| formula | space group | system | lab value | theory | result |
|---|---|---|---|---|---|
| Ag2Nb2SeS5 | Cm, #8 | - | - | DFT-r2SCAN | lattice constant a 14.09 Å; lattice constant b 3.418 Å; lattice constant c 7.881 Å; density 5.608 g/cm³; mean distance to the nearest neighbour 2.509 Å; β of the conventional cell 90.32 ° |
| Sr3Bi2Se6 | R-3m, #166 | - | - | r2SCAN+D3(BJ) | lattice constant a 4.297 Å; lattice constant c 61.40 Å; density 5.859 g/cm³; mean distance to the nearest neighbour 3.009 Å; shortest distance from Se to its first shell of neighbours 2.878 Å; longest distance from Se to its first shell of neighbours 3.130 Å |
| Rb2SBr4 | I4/mmm | - | - | DFT-HSE06 | bulk modulus 9 GPa |
| NiBiO4 | I41md, #109 | - | - | MACE-MPA-0 (machine-learned potential) | elastic constant C44 45.97 GPa; Poisson's ratio (Hill average) 0.297; longitudinal speed of sound in a polycrystal 4.754 km/s; transverse speed of sound in a polycrystal 2.557 km/s; elastic Debye temperature 366.7 K |
| CaTiSiGeO7 | P1, #1 | - | - | vdW-DF2 | hole mass (harmonic mean over directions) 2.519 m_e |
| CoPtPd2Si5 | P3m1, #156 | uniaxial [0001] strain of -1.5% | - | PET-MAD-S 1.6 (machine-learned potential) | volume 15.2 Å³ per atom |
| cubic VN | - | under an applied pressure of 16 GPa | VN (Fm-3m) at ambient pressure: volume 8.79 Å³/atom (diffraction) | MACE-MPA-0 (machine-learned potential) | volume 8.1 Å³ per atom |
| Nb4Mo3Ni2 | P-3m1, #164 | - | - | DFT (LDA) | density of states within about 0.2 eV of the Fermi level 1.140 states/eV per atom |
| CsGeBiI6 | P312, #149 | - | - | DFT-HSE06 | theoretical band gap 3.11 eV |
| Hf3Co4Ga | P4/mmm, #123 | - | - | mBEEF | magnetic moment 0.39 μB per atom |
| ScSi2 | Cmcm, #63 | under +3% shear between [010] and [100] | - | HSEsol | density of states within about 0.2 eV of the Fermi level 0.289 states/eV per atom; energy relative to the unstrained cell 4.454 meV/atom; shear stress 2.866 GPa |
| ScHf2Fe9 | R-3m, #166 | uniaxial [0001] strain of -3% | - | PBEsol+DMFT | theoretical band gap 0.00 eV |